Calculated properties

ordered W0.5Mo0.5S2 (Cm) was studied in r²SCAN+D3(BJ) (remark: doubtful), where its effective mass of electrons equals 0.63 mₑ.

Within HSE06@PBE, MgSnO3 (R32) (+1.2% uniaxial strain along [11-20]) is found to have a computed minimum direct band gap of 3.977 eV.

A 2D form of TaWS4 (in-plane uniaxial ε = +2.25%, ⊥ shortest lattice translation, other dimensions kept constant) was studied in PET-OMAD-S (machine-learned potential), where its energy difference ΔE with respect to the unstrained lattice equals 5.255 meV per atom and its σ2D (uniaxial, tensile positive) equals 2.460 N/m.

LiRh (P-6m2) was studied in GGA-PBEsol, where its density of states within about 0.2 eV of the Fermi energy equals 0.853 states/eV per atom.

Within DFT-LDA, Hf2V2WMo (C2/m) is found to have a computed band gap Eg of 0.0 eV.

Rb2Au2Hf2PN3 (Fmm2) was studied in PET-OMAD-S (machine-learned potential), where its average volume per atom equals 25 A^3/atom.

V2ReRu (Fm-3m) (with the lattice vectors of Ta2ReRu) was studied in GGA-PBE (remark: doubtful), where its net magnetic moment μ equals 0.0 Bohr magnetons per atom.

Within PBE+D3(BJ), ordered AuGaSe1.5Te0.5 (P3m1) is found to have an average volume per atom of 25 A^3/atom.

Within GGA-PBE, Ta (Im-3m) is found to have a compression modulus of 194 GPa. In experiments on it, the bulk modulus is 192 GPa (bcc).

Within GGA-PBEsol, TiTaRuAl (P4mm) is found to have a density of states within about 0.2 eV of the Fermi energy of 1.115 states/eV per atom, an average electron speed at the Fermi level of 2.501 10⁵ m/s, a Voigt–Reuss–Hill shear modulus of 67.18 GPa, a VRH Young's modulus of 176.8 GPa, an elastic modulus C11 of 318.4 GPa and an elastic modulus C12 of 93.19 GPa.

Within r²SCAN, Nb5N6 (P63/mcm) (+1% biaxial strain in the (11-20) plane) is found to have an average volume per atom of 11 A^3/atom. As measured, unstrained Nb5N6 (P63/mcm) has a volume of 11.02 Å³/atom (diffraction).

Within PBE+D3(BJ), LuScO2Cl2 (P4mm) is found to have a harmonic mean of the directional hole effective masses of 0.972 mₑ.

ordered W0.5Mo0.5O3 (P4/mmm) was studied in PET-OMat-S (machine-learned potential), where its Voigt–Reuss–Hill shear modulus equals 127.5 GPa, its VRH Young's modulus equals 317.0 GPa, its elastic modulus C11 equals 561.8 GPa, its elastic modulus C12 equals 29.40 GPa, its elastic modulus C13 equals 28.07 GPa and its elastic modulus C33 equals 561.4 GPa.

AuCu3-type ThSn3 was studied in optB86b-vdW, where its Poisson's ratio νH in the Hill approximation equals 0.307, its longitudinal wave speed cL in a polycrystal equals 3.562 km s⁻¹, its shear sound speed (polycrystalline) equals 1.881 km s⁻¹ and its Debye temperature from elastic wave velocities equals 210.2 K.

PbSiGe2 (P-4m2) (+2.4% uniaxial strain along [100], other dimensions held) was studied in DFT-LDA (remark: doubtful), where its density of states within about 0.2 eV of the Fermi energy equals 0.052 states/eV per atom.

TiSO5 (Pnma) ((001) biaxial strain, ε = -0.8%) was studied in GGA-PBEsol, where its longest S–neighbour distance in the first coordination sphere equals 1.481 Å and its strain perpendicular to the (001) plane equals 0.778 %.

Within GGA-PBE, CsWN2F (P4/mmm) is found to have a ΔHf of -0.6 eV atom⁻¹.

A sheet of SnMgO2 was studied in DFT-LDA, where its wavenumber of the lowest-lying optical phonon at the Brillouin zone centre (negative if imaginary) equals 205.5 cm^-1.

GeSi2O6 (C2) (+1% strain applied along the [010] axis) was studied in DFT-LDA, where its average volume per atom equals 12 A^3/atom.

Within WC, MoTiTe4 (P4/mmm) is found to have a net magnetic moment μ of 0.4 Bohr magnetons per atom.

RbLuAsI (R3m) (at p = 2 GPa) was studied in GGA-PBEsol, where its average volume per atom equals 31 A^3/atom.

Within SevenNet-0 (machine-learned potential), PbHfO3 (P4mm) is found to have a ΔHf of -2.6 eV atom⁻¹.

Sr2HfPbO6 (Amm2) was studied in MACE-MPA-0 (machine-learned potential) (remark: without LO-TO splitting), where its highest optical phonon frequency at Γ equals 699 cm^-1.

Zr2NbCN2 (Cm) (ordered Cm structure with 67% unlike-atom pairs) was studied in GGA-PBEsol, where its ΔHf equals -1.0 eV atom⁻¹.

Within DFT-LDA, CdMnSeTe (Cm) is found to have a maximum site-projected spin moment of 4.741 μB.

InS (Fm-3m) was studied in PET-OMAD-S (machine-learned potential), where its average volume per atom equals 22 A^3/atom. Measurements on InS (Pnnm) find a volume of 23.29 Å³/atom (diffraction).

MgCu2-type SrAl2 (Fd-3m) was studied in PET-OMAD-S (machine-learned potential), where its average volume per atom equals 23 A^3/atom.

Within PBE+U, AgCo7O8 (R-3m) is found to have a net magnetic moment μ of 0.0 Bohr magnetons per atom.

Within GGA-PBEsol, In2AlP2As (Cm) (+1% strain applied along the [010] axis) (remark: doubtful) is found to have an ε(0) of 14.

Within PET-MAD-S 1.6 (machine-learned potential), Ge4C (I-4m2) is found to have a Voigt–Reuss–Hill shear modulus of 58.59 GPa, a VRH Young's modulus of 146.6 GPa, an elastic modulus C11 of 182.8 GPa, an elastic modulus C12 of 41.10 GPa, an elastic modulus C13 of 69.12 GPa and an elastic modulus C33 of 159.7 GPa.

Within r²SCAN, NbSi3C2Ge2 (P3m1) is found to have a density of states within about 0.2 eV of the Fermi energy of 0.350 states/eV per atom.

wurtzite AlP (P63mc) was studied in r²SCAN, where its average volume per atom equals 21 A^3/atom.